Computed values

Cu2HgSnSTe3 (Cm)
functional: optB88-vdW
remark: doubtful: it includes the strain energy of another functional's geometry
energy of formation: -0.17 eV per atom

Mo₂Se₆Ti (#156), -0.5% biaxial strain in the (0001) plane
functional: rVV10
volume: 21.5 Å³ per atom

TiHfZn4 (F-43m)
functional: DFT-HSE06
calculated band gap: 0.00 eV

Zn2HgSe2Te (Cm), +0.75% shear strain between [100] and [010]
functional: DFT-r2SCAN
mean distance to the nearest neighbour: 2.538 Å
shortest distance from Se to its first shell of neighbours: 2.458 Å
longest distance from Se to its first shell of neighbours: 2.626 Å

NbCo2Zn (Fm-3m), +1.2% biaxial strain in the (001) plane
functional: DFT-PBEsol
volume: 12.5 Å³ per atom

manganese disulphide (MnS₂) (#166), +3.6% biaxial strain in the (0001) plane
functional: rVV10
remark: without LO-TO splitting
top optical phonon: 316 cm⁻¹
measured: unstrained MnS2 (pyrite, Pa-3): highest zone-centre phonon = 480 cm⁻¹ (powder, Raman scattering in diamond anvil cell)

Cd₅PbTe₆ (#146)
functional: DFT-PBEsol
bulk modulus: 35 GPa

lead(II) zirconate (PbZrO₃) (#11), at 12 GPa
functional: r²SCAN+rVV10
volume: 12.6 Å³ per atom
measured: PbZrO3 (Pbam) at ambient pressure: volume = 14.27 Å³/atom (100 K, diffraction)

ordered CdSnAs₀.₅Sb₁.₅ (#5), +3% uniaxial strain along [100]
functional: DFT-HSE06
remark: doubtful: the gap is so narrow that the bands may be crossed or inverted
calculated band gap: 0.09 eV

Au₂Pt₃ (#164), +2% biaxial strain in the (11-20) plane
functional: DFT-r2SCAN
remark: without LO-TO splitting
top optical phonon: 140 cm⁻¹

TiSnPtS6 (R3), at 6 GPa
functional: r²SCAN+D3(BJ)
lowest optical phonon at the zone centre (negative if imaginary): -65.95 cm⁻¹

As₂CuNiSr₂ (#187)
functional: HISS
remark: without LO-TO splitting
top optical phonon: 224 cm⁻¹

BaBi₂Mn₂ (#139)
functional: HISS
net moment: 0.00 μB per atom

AgCdCuSiTe₄ (#82), +1% biaxial strain in the (110) plane
functional: DFT-r2SCAN
volume: 30.0 Å³ per atom

SrMgHfPt2 (F222)
functional: mBEEF
volume: 22.1 Å³ per atom

ordered Nb₃Mo₁.₅W₀.₅ (#38)
functional: DFT-HSE06
energy of formation: -0.10 eV per atom

NbZrW (Imma)
functional: DFT-r2SCAN
density: 10.56 g/cm³
mean distance to the nearest neighbour: 2.836 Å
lattice constant a: 5.261 Å
lattice constant b: 5.704 Å
lattice constant c: 7.715 Å
mean distance from the Zr site to its 6 nearest neighbours: 2.774 Å

Cu₂HgSe₃SnTe (#8), -0.5% biaxial strain in the (010) plane
functional: PET-OMAD-S (machine-learned potential)
remark: without LO-TO splitting
top optical phonon: 216 cm⁻¹

ordered W₀.₅Mo₀.₅SiC₂ (#156)
functional: HISS
density of states within about 0.2 eV of the Fermi level: 0.225 states/eV per atom

Au5Cu (P-3m1)
functional: EAM (force field)
volume: 16.2 Å³ per atom

Cd₂O₆PY (#148)
functional: DFT-r2SCAN
mean electron mass: 0.34 electron masses

barium hexafluorostannate (BaSnF₆) (#166), +2% uniaxial strain along [11-20]
functional: DFT-r2SCAN
volume: 15.3 Å³ per atom

Al₂GaIn₃P₆ (#25)
functional: DFT-HSE06
calculated smallest direct gap: 2.295 eV

CrRu3 (Pm-3m)
functional: HSEsol
density of states within about 0.2 eV of the Fermi level: 0.761 states/eV per atom
mean Fermi velocity: 6.186 10⁵ m/s

strontium hexafluorozirconate (SrZrF₆) (#149)
functional: HSE06+BSE
binding energy of the lowest direct exciton: 3.822 eV
energy of the lowest bright exciton: 6.295 eV
refractive index at 589 nm with excitons: 1.508

ordered Zr₀.₅Ti₁.₅OS (#156), on the lattice of ZrTi3C2S2
functional: DFT-r2SCAN
density of states within about 0.2 eV of the Fermi level: 0.675 states/eV per atom

CaSe₂SnSr₂Te₂ (#10), +1.2% shear strain between [001] and [010]
functional: HSE12
calculated band gap: 2.49 eV

Mg6GeO8 (Fm-3m), -3% biaxial strain in the (001) plane
functional: DFT-PBEsol
lowest optical phonon at the zone centre (negative if imaginary): 203.8 cm⁻¹
mean lattice thermal conductivity at 300 K: 16.97 W/(m K)
lattice thermal conductivity across the c axis at 300 K: 18.39 W/(m K)
lattice thermal conductivity along the c axis at 300 K: 14.12 W/(m K)
mean lattice thermal conductivity at 300 K with a single isotope of each element: 17.52 W/(m K)

Ga2AlB2N5 (Imm2)
functional: MS-PBEl
remark: doubtful: it includes the strain energy of another functional's geometry
energy of formation: -0.64 eV per atom

PtIrSi (F-43m)
functional: LAK
density of states within about 0.2 eV of the Fermi level: 0.292 states/eV per atom
mean Fermi velocity: 10.78 10⁵ m/s

Zn2SSe (P3m1)
functional: Stillinger-Weber (force field)
volume: 21.4 Å³ per atom

CN₂NbTa₂ (#8)
functional: DFT-PBEsol
energy of formation: -1.00 eV per atom